Calculated properties

- Pb2CeF8 (No. 12): r2SCAN+rVV10 VB1–VB2 splitting 0.10 eV
- Sc6Ni5Ga (No. 65): r²SCAN V/N 16 Å^3/atom
- CuPtPS2 (No. 36): r²SCAN pressure derivative of the band gap 9.5 meV/GPa, calculated ∂E_g/∂(ln V) -1.22 eV, calculated derivative of the smallest direct gap with respect to ln V -2.81 eV, bulk modulus −V(∂P/∂V) 129 GPa
- Cr2P (No. 189): r²SCAN calculated VBM–CBM gap 0.0 eV
- ordered Mg2.5Zn0.5Cu2 (No. 123): r²SCAN Cu 3d partial density of states at the Fermi level per eV per Cu atom 0.053, Zn 3d partial density of states at the Fermi level per eV per Zn atom 0.004
- FeZn3 (No. 123): r²SCAN V/N 13 Å^3/atom
- La2PdPtSn4 (No. 6): r²SCAN bare Drude plasma energy 3.89 eV, unscreened plasma energy (minimum over polarisation directions) 2.88 eV, lowest plasmon excitation energy 12.71 eV, solar absorptivity of the opaque material 47 %, visible transmittance T_vis at a film thickness of 10 nm 25 %, hyperbolic bandwidth 0.00 eV
- SrCa2Ag2 (No. 127): r²SCAN (remark: metallic, and in good metals electrons carry most of the heat) B/G ratio 2.77, compressional wave velocity 3.27 km/s, shear wave velocity 1.61 km/s, average sound velocity 1.81 km/s, Debye temperature 173 K, theoretical minimum κ_L 0.37 W/m·K
- Eu3AsSe2 (Immm): r2SCAN+rVV10 volume magnetization μ_0M 1.40 T, spin polarization at E_F 100 %
- In3Se4 (No. 12): r2SCAN+rVV10 visible transmittance T_vis at a film thickness of 10 nm 46 %, hyperbolic bandwidth 0.42 eV, mean imaginary part of the interband dielectric function from 800 to 2500 nm 4.1
- Sc2RhZn (No. 225): r²SCAN Sc 3d partial density of states at the Fermi level per eV per Sc atom 0.61, Rh 4d partial density of states at the Fermi level per eV per Rh atom 0.30, Zn 3d partial density of states at the Fermi level per eV per Zn atom 0.015
- BiSc2NbO8 (No. 65): r2SCAN shifted to the HSE06 gap calculated onset energy in excess of the band gap E_g 0.64 eV, photon energy hν at the 10 per micron onset of direct absorption 3.89 eV, direct absorption coefficient at 589 nm 0.064 per μm, η_max of an ideal 0.5 μm thick solar cell (direct transitions only) 10.0 %
- C8H2O3Cl2 (No. 15): r2SCAN+rVV10 energy above hull (E_hull) 218 meV atom⁻¹, cohesive energy 5.53 eV atom⁻¹, calculated density 1.95 g cm⁻³
- Pd3As (No. 82): r²SCAN average Bader volume per Pd atom 15.8 Å3, average Bader volume per As atom 13.8 Å3
- C5H7O2Tl (No. 45): HSE calculated VBM–CBM gap 3.9 eV
- Ce5V2O12 (No. 1): r2SCAN+U (remark: One structure of this formula that might lie lower, Ce5V2O12 (from Alexandria, space group C2/m, with 19 atoms in its primitive cell), went uncalculated, so the energy above the hull may be too low) energy above hull (E_hull) 19 meV atom⁻¹
- CsCuPu2S4 (No. 63): r²SCAN energy above hull (E_hull) 0.0 meV atom⁻¹, cohesive energy 4.61 eV atom⁻¹, calculated density 6.62 g cm⁻³, formation energy with SOC -1.710 eV atom⁻¹
- FrNaSO4 (No. 11): r²SCAN V/N 18 Å^3/atom
- LaIr2Ga5 (No. 71): r²SCAN optical absorption per unit volume of a small spherical particle in water between 400 and 700 nm 17 μm²/μm³, optical absorption per unit volume of a small spherical particle in water between 700 and 1350 nm 6.0 μm²/μm³
- Y4NiCu3 (No. 6): r²SCAN C11 106 GPa, C12 61.6 GPa, C13 56.1 GPa, C22 118 GPa, C23 58.0 GPa, C33 102 GPa
- NaSn2Sb2 (No. 166): r2SCAN+rVV10 mean imaginary part of the interband dielectric function from 800 to 2500 nm 12
- ScGa2MoO6 (No. 15): r2SCAN+U calculated VBM–CBM gap 2.6 eV
- CdMn2TiO6 (R3): r2SCAN+U volume magnetization μ_0M 0.85 T
- MnV4O12 (No. 1): r2SCAN+U electron occupation of the 3d subshell per manganese atom 4.8, mean energy of the filled manganese 3d states measured from the valence band edge -3.77 eV, electron occupation of the 3d subshell per vanadium atom 2.8, mean energy of the filled vanadium 3d states measured from the valence band edge -3.44 eV, electron occupation of the 2p subshell per oxygen atom 4.7, mean energy of the filled oxygen 2p states measured from the valence band edge -2.60 eV